Calculated properties

| Crystal | Space group | Case | Functional | Volume [Å³/atom] | measured |
|---|---|---|---|---|---|
| RbHS | Cmc21 | at 3 GPa | r2SCAN meta-GGA | 22 | - |
| BaKO6Ta2 | No. 225 | - | r2SCAN meta-GGA | 13 | - |
| gamma-CuTi | - | (100) plane strained biaxially by -1.2% | r2SCAN meta-GGA | 14 | unstrained CuTi (P4/nmm): volume 14.22 Å³/atom (diffraction) |
| SrAu2As2 | I4/mmm | - | OFR2 | 22 | - |
| BaO6RaSnZr | No. 216 | - | r2SCAN meta-GGA | 15 | - |
| I3InSn | No. 12 | - | HSE06 hybrid DFT | 44 | - |
| Al6Ga2Ru | No. 189 | - | r2SCAN+SOC | 16 | - |
| Mo3Se7TaTe | No. 156 | pressure: 1.5 GPa | r2SCAN+D3(BJ) | 21 | - |